DFT results

| Crystal | Space group | Method | Remark | Result | experiment |
|---|---|---|---|---|---|
| trigonal Ni$_{2}$SnBr$_{6}$ | P$\bar{3}$1c | r2SCAN+rVV10 | - | maximum local magnetic moment 1.54 μB; saturation magnetic polarisation J$_{s}$ 0.00 T; energy of the lowest non-ferromagnetic order relative to the ferromagnetic state -7 meV per magnetic atom | - |
| hexagonal SrPd$_{7}$ | P6$_{3}$/mmc | DFT-r2SCAN | the magnetic order is undecided | maximum local magnetic moment 0.17 μB; saturation magnetic polarisation J$_{s}$ 0.09 T; absolute DOS spin polarization at E$_{F}$ 41 %; energy of the lowest non-ferromagnetic order relative to the ferromagnetic state 1.2 meV per magnetic atom | - |
| monoclinic La$_{5}$Ta$_{2}$O$_{12}$ | C2/m | PBE0 | - | maximum local magnetic moment 0.17 μB; saturation magnetic polarisation J$_{s}$ 0.00 T; energy of the lowest non-ferromagnetic order relative to the ferromagnetic state -4 meV per magnetic atom | - |
| orthorhombic BaLa$_{3}$Ga$_{4}$ | Pmmm | r2SCAN+rVV10 | - | maximum local magnetic moment 0.08 μB; saturation magnetic polarisation J$_{s}$ 0.03 T; absolute DOS spin polarization at E$_{F}$ 25 % | - |
| LiNbO3-type gallium ferrite | - | r2SCAN+U | - | maximum local magnetic moment 3.93 μB; saturation magnetic polarisation J$_{s}$ 0.00 T; energy of the lowest non-ferromagnetic order relative to the ferromagnetic state -148 meV per magnetic atom | FeGaO3 (Pc2_1n, Pna21): ordered moment 3.9 μB (for Fe, Fe1 site); FeGaO3 (orthorhombic Pc2_1n, Pna21): saturation moment per atom 0.09 μB (ceramic, 5 K, vibrating sample magnetometry) |
| trigonal Ni$_{3}$IrPt$_{2}$ | P3m1 | DFT-r2SCAN | - | maximum local magnetic moment 1.04 μB; saturation magnetic polarisation J$_{s}$ 0.00 T; absolute DOS spin polarization at E$_{F}$ 0.00 %; energy of the lowest non-ferromagnetic order relative to the ferromagnetic state -8 meV per magnetic atom | - |
| Ta2WB2C2 | P63/mmc | DFT-r2SCAN | the magnetic order is undecided | maximum local magnetic moment 0.07 μB; saturation magnetic polarisation J$_{s}$ 0.08 T; absolute DOS spin polarization at E$_{F}$ 27 %; energy of the lowest non-ferromagnetic order relative to the ferromagnetic state 0.9 meV per magnetic atom | - |
| Ti4Al2Bi | P4/mmm | DFT-r2SCAN | - | maximum local magnetic moment 1.00 μB; saturation magnetic polarisation J$_{s}$ 0.04 T; absolute DOS spin polarization at E$_{F}$ 4 % | - |
| rhombohedral Ba$_{2}$Zr$_{9}$C$_{6}$Bi$_{4}$ | R$\bar{3}$ | DFT-r2SCAN | the magnetic order is undecided | maximum local magnetic moment 0.05 μB; saturation magnetic polarisation J$_{s}$ 0.04 T; absolute DOS spin polarization at E$_{F}$ 3 % | - |
| monoclinic Bi$_{3}$Mn$_{2}$SbSeS$_{7}$ | Cm | r2SCAN+rVV10 | - | maximum local magnetic moment 4.30 μB; saturation magnetic polarisation J$_{s}$ 0.00 T; energy of the lowest non-ferromagnetic order relative to the ferromagnetic state -16 meV per magnetic atom | - |
| delta-LiV$_{2}$O$_{5}$ | Cmcm | PBE0 | - | maximum local magnetic moment 0.67 μB; saturation magnetic polarisation J$_{s}$ 0.12 T | - |
| cubic LiScRuTe | F$\bar{4}$3m | DFT-r2SCAN | - | maximum local magnetic moment 1.15 μB; saturation magnetic polarisation J$_{s}$ 0.00 T; absolute DOS spin polarization at E$_{F}$ 0.00 %; energy of the lowest non-ferromagnetic order relative to the ferromagnetic state -49.7 meV per magnetic atom | - |
| tetragonal NaCa$_{13}$Cm(O$_{2}$)$_{15}$ | I4 | DFT-r2SCAN | the magnetic order is undecided | maximum local magnetic moment 6.30 μB; saturation magnetic polarisation J$_{s}$ 0.15 T; energy of the lowest non-ferromagnetic order relative to the ferromagnetic state 0.0 meV per magnetic atom | - |
| monoclinic Mg$_{3}$NiSi$_{4}$P$_{8}$ | C2 | DFT-r2SCAN | the magnetic order is undecided | maximum local magnetic moment 1.19 μB; saturation magnetic polarisation J$_{s}$ 0.07 T | - |
| triclinic Zn$_{10}$GaTi$_{12}$N$_{24}$ | P1 | DFT-r2SCAN | the magnetic order is undecided | maximum local magnetic moment 0.47 μB; saturation magnetic polarisation J$_{s}$ 0.02 T | - |
| rhombohedral MnIn$_{31}$As$_{31}$Te | R3m | r2SCAN+rVV10 | - | maximum local magnetic moment 4.17 μB; saturation magnetic polarisation J$_{s}$ 0.00 T; energy of the lowest non-ferromagnetic order relative to the ferromagnetic state -2 meV per magnetic atom | - |
| monoclinic CuMnTeO$_{6}$ | C2 | r2SCAN+U | the magnetic order is undecided | maximum local magnetic moment 2.57 μB; saturation magnetic polarisation J$_{s}$ 0.24 T; energy of the lowest non-ferromagnetic order relative to the ferromagnetic state -17 meV per magnetic atom | - |
| U2Mo2C3 | C2/m | DFT-r2SCAN | - | maximum local magnetic moment 1.36 μB; saturation magnetic polarisation J$_{s}$ 0.00 T; absolute DOS spin polarization at E$_{F}$ 0.00 %; energy of the lowest non-ferromagnetic order relative to the ferromagnetic state -21 meV per magnetic atom | - |
| monoclinic SrMn$_{3}$(P$_{2}$O$_{7}$)$_{2}$ | P2$_{1}$/c | r2SCAN+U | the magnetic order is undecided | maximum local magnetic moment 4.28 μB; saturation magnetic polarisation J$_{s}$ 0.22 T; energy of the lowest non-ferromagnetic order relative to the ferromagnetic state -3 meV per magnetic atom | - |
| AgIrO3 | Fd-3m | DFT-r2SCAN | - | maximum local magnetic moment 0.51 μB; saturation magnetic polarisation J$_{s}$ 0.00 T; absolute DOS spin polarization at E$_{F}$ 0.00 %; energy of the lowest non-ferromagnetic order relative to the ferromagnetic state -9 meV per magnetic atom | - |
| hexagonal Mn$_{3}$Ir | P6$_{3}$/mmc | DFT-r2SCAN | - | maximum local magnetic moment 3.75 μB; saturation magnetic polarisation J$_{s}$ 0.83 T; absolute DOS spin polarization at E$_{F}$ 33 %; energy of the lowest non-ferromagnetic order relative to the ferromagnetic state -333 meV per magnetic atom | Mn3Ir (phase not stated): ordered moment 2.6 μB (for Mn) |
| VMnSn2Sb2 | F222 | r2SCAN+rVV10 | - | maximum local magnetic moment 3.61 μB; saturation magnetic polarisation J$_{s}$ 0.22 T; absolute DOS spin polarization at E$_{F}$ 1 %; energy of the lowest non-ferromagnetic order relative to the ferromagnetic state 42 meV per magnetic atom | - |
| tetragonal cerium monosilicide (CeSi) | I4$_{1}$/amd | DFT-r2SCAN | - | maximum local magnetic moment 1.12 μB; saturation magnetic polarisation J$_{s}$ 0.00 T; absolute DOS spin polarization at E$_{F}$ 0.00 %; energy of the lowest non-ferromagnetic order relative to the ferromagnetic state -16.7 meV per magnetic atom | CeSi (orthorhombic FeB-type, Pnma): saturation moment per atom 0.875 μB (single crystal) |
| tetragonal Zr$_{3}$Al$_{2}$ | P4$_{2}$/mnm | DFT-r2SCAN | the magnetic order is undecided | maximum local magnetic moment 0.09 μB; saturation magnetic polarisation J$_{s}$ 0.03 T; absolute DOS spin polarization at E$_{F}$ 8 %; energy of the lowest non-ferromagnetic order relative to the ferromagnetic state 1 meV per magnetic atom | - |